Relaxed structures from a DFT study of P on N's site in Si2CN4 (Aea2)

They can include metastable forms and reference structures, such as a clean host or a free molecule. Learned potentials proposed many of the starting structures, and made any amorphous part.

A periodic cell (C12N47PSi24, charge +2), relaxed in r2SCAN with forces of up to 0.12 eV/Å left:
84
Lattice="10.9346 0 0 5.4673 -6.963 -7.2743 5.4673 6.963 -7.2743" pbc="T T T"
C 16.421 0.009 -14.315
C 11.214 -0.301 -13.992
P 11.184 1.117 -13
N 12.872 1.127 -12.328
C 13.449 0.01 -12.106
N 19.2 -1.217 -11.87
N 13.903 -1.06 -11.914
C 19.083 -0.018 -11.887
N 18.995 1.184 -11.86
Si 7.693 -4.176 -9.675
Si 13.13 -4.15 -9.714
Si 15.876 -2.868 -9.679
Si 10.409 -2.791 -9.711
Si 16.95 2.736 -9.726
Si 11.423 2.859 -9.72
Si 14.195 4.106 -9.701
Si 8.694 4.15 -9.7
N 11.065 1.22 -9.603
C 10.931 0.023 -9.524
N 16.619 1.106 -9.485
N 16.328 -1.282 -9.353
N 10.816 -1.173 -9.428
C 16.473 -0.088 -9.448
N 11.613 -3.795 -8.97
N 14.352 -3.199 -8.954
N 8.881 -3.128 -8.969
N 7.501 3.153 -8.952
N 12.936 3.193 -8.963
N 15.685 3.647 -8.968
N 10.217 3.806 -8.952
N 17.067 -3.895 -8.915
Si 11.468 -4.152 -7.29
Si 14.145 -2.785 -7.299
Si 8.814 -2.707 -7.312
Si 13.089 2.812 -7.288
Si 7.684 2.851 -7.273
Si 15.822 3.949 -7.318
Si 10.408 4.174 -7.28
Si 6.023 -3.943 -7.22
N 16.349 5.654 -7.206
N 13.678 -1.194 -7.053
C 13.604 0.008 -7.075
N 11.04 -5.754 -6.987
N 8.515 -1.089 -7.032
C 8.301 0.092 -7.007
N 13.526 1.21 -7.043
N 10.857 5.771 -7.018
N 8.102 1.274 -6.909
N 12.995 -3.822 -6.546
N 7.534 -3.579 -6.536
N 10.279 -3.153 -6.535
N 15.686 -3.039 -6.532
N 6.158 3.177 -6.519
N 11.588 3.156 -6.524
N 14.326 3.784 -6.535
N 8.866 3.884 -6.534
Si 13.138 -4.164 -4.867
Si 7.629 -3.979 -4.893
Si 10.435 -2.838 -4.854
Si 8.774 4.147 -4.853
Si 4.862 -2.693 -4.837
Si 11.462 2.783 -4.847
Si 6.002 2.873 -4.834
Si 14.165 4.137 -4.84
C 10.896 -0.025 -4.575
C 5.443 0.083 -4.553
N 11.062 1.17 -4.569
N 10.715 -1.217 -4.513
N 5.205 -1.098 -4.506
N 5.684 1.259 -4.529
N 11.627 -3.825 -4.113
N 6.13 -3.67 -4.131
N 8.924 -3.301 -4.09
N 3.388 -3.163 -4.105
N 12.978 3.131 -4.084
N 7.507 3.293 -4.098
N 4.775 3.844 -4.121
N 10.259 3.794 -4.095
C 8.236 -0.02 -2.27
N 8.031 1.169 -2.28
N 8.457 -1.208 -2.207
N 2.803 -1.207 -2.134
C 2.741 -0.004 -2.144
N 2.673 1.199 -2.067
